CuSiO3 (copper metasilicate) (Pmn2_1, #31) (at 2 gigapascals) was studied in r²SCAN+D4, where its cell volume per atom equals 11.3 A^3/atom. As measured, CuSiO3 (R-3) at ambient pressure has a volume of 15.50 Å³/atom (diffraction). Within MACE-MPA-0 (machine-learned potential), SrTiO3 (Imma) (-2.4% biaxial strain in the (001) plane) is found to have a cell volume per atom of 11.9 A^3/atom. Experiment gives unstrained SrTiO3 (Pm-3m) a volume of 11.91 Å³/atom (diffraction). Within LDA, Ni3Ag3Sn2 (Pm, #6) (under biaxial strain of +1% in the (001) plane) is found to have a cell volume per atom of 15.1 A^3/atom. Within rigid-ion Morse (force field), Sr2ZrSnO6 (I4/m, #87) (-0.8% [001] uniaxial strain) is found to have a cell volume per atom of 13.7 A^3/atom. Within MACE-MPA-0 (machine-learned potential), BaSrCaMgSn2O8 (P3m1, #156) is found to have a cell volume per atom of 15.6 A^3/atom. Pb2ZrSnO6 (Pmm2, #25) was studied in PET-OMAD-S (machine-learned potential), where its cell volume per atom equals 14.1 A^3/atom. In3Ga4P7 (R3m, #160) (under biaxial strain of -1.5% in the (0001) plane) was studied in GFN1-xTB (tight binding), where its cell volume per atom equals 23.3 A^3/atom. Within PET-MAD-S 1.6 (machine-learned potential), NaLiB2F8 (Amm2, #38) (under biaxial strain of -0.5% in the (010) plane) is found to have a cell volume per atom of 10.9 A^3/atom. K2LuAgI6 (Fm-3m, #225) was studied in PET-OMAD-S+D3(BJ) (machine-learned potential), where its cell volume per atom equals 38.4 A^3/atom. Within PET-OMat-S (machine-learned potential), half-Heusler ScPtSb is found to have a cell volume per atom of 21.7 A^3/atom. NbAsO5 (P4/nmm) (-1% uniaxial strain along [110]) was studied in PBE, where its cell volume per atom equals 13.5 A^3/atom. wurtzite Si0.5Ge0.5 was studied in LDA, where its cell volume per atom equals 20.6 A^3/atom. Li2FeTe2 (P-4m2, #115) (under biaxial strain of +0.5% in the (001) plane) was studied in PBE (remark: not the ground state), where its cell volume per atom equals 26.0 A^3/atom. Within LDA, B2 VRu is found to have a cell volume per atom of 12.8 A^3/atom. Measurements on it find a volume of 13.37 Å³/atom (diffraction). ordered W0.5Mo0.5Zn6 (R-3m, #166) was studied in PW91, where its cell volume per atom equals 16.1 A^3/atom. SrHgCl3 (R3c, #161) was studied in PBEsol, where its cell volume per atom equals 30.2 A^3/atom. HfAlC2 (R-3m, #166) was studied in r²SCAN, where its cell volume per atom equals 11.2 A^3/atom. KFeSSe (Cc, #9) (under biaxial strain of +2.4% in the (001) plane) was studied in MACE-MPA-0 (machine-learned potential) (remark: not the ground state), where its cell volume per atom equals 26.2 A^3/atom. FeCuSbAs (P3m1) was studied in PBEsol, where its cell volume per atom equals 16.1 A^3/atom. PdNi3GeSi3 (Pm) was studied in PBE, where its cell volume per atom equals 13.3 A^3/atom. Ga4NSb3 (P-43m, #215) was studied in PET-MAD-S 1.6 (machine-learned potential), where its cell volume per atom equals 23.5 A^3/atom. Within r²SCAN, SnSi2Ge3 (P3m1) is found to have a cell volume per atom of 23.6 A^3/atom. Sc2InYN4 (P4/mmm, #123) was studied in SevenNet-0 (machine-learned potential), where its cell volume per atom equals 12.8 A^3/atom. Within PBE+D3(BJ), HfPtSe4 (P2/m, #10) (under biaxial strain of +2.4% in the (100) plane) is found to have a cell volume per atom of 22.9 A^3/atom.